Simulation summary

Compound	Space group	System	Functional	Remark	Result	lab value
rock-salt iron mononitride	-	-	DFT-PBE	not the ground state	atomic volume 8 Å3/atom	FeN (F-43m): volume 9.99 Å³/atom (diffraction)
CsInZr2O6	P4/mmm	-	HSE06@PBE	-	computed smallest direct gap 1.593 eV	-
MgSnO2	P4/nmm	-	DFT (LDA)	-	hole conductivity effective mass (directional harmonic mean) 1.072 m_e	-
Mn2P2S3Se3	R3	+2% biaxial strain in the (0001) plane	rev-vdW-DF2	-	relative change in the (0001) interplanar spacing -1.096 %	-
MgBi	P-6m2	+1% isotropic strain within the (0001) plane	DFT (r2SCAN)	doubtful: it relaxed to a cell whose proportions differ from the given one's by over 8%; without LO-TO splitting	highest-frequency Γ mode without LO–TO splitting 189 cm-1	-
Ta2MoHg	Fm-3m	-	PET-OMAD-S (machine-learned potential)	doubtful: the cell is unstable against strain in DFT	stiffness matrix element C11 175.2 GPa; stiffness matrix element C12 217.3 GPa; stiffness matrix element C44 39.15 GPa	-
LuYTa2O8	C2	-	DFT-PBE	-	atomic volume 12 Å3/atom	-
Hf3Zr2S10	C2/m	-	PBE+D3(BJ)	-	minimum first-shell distance around Zr 2.554 Å; d_max from Zr to its first coordination shell 2.558 Å	-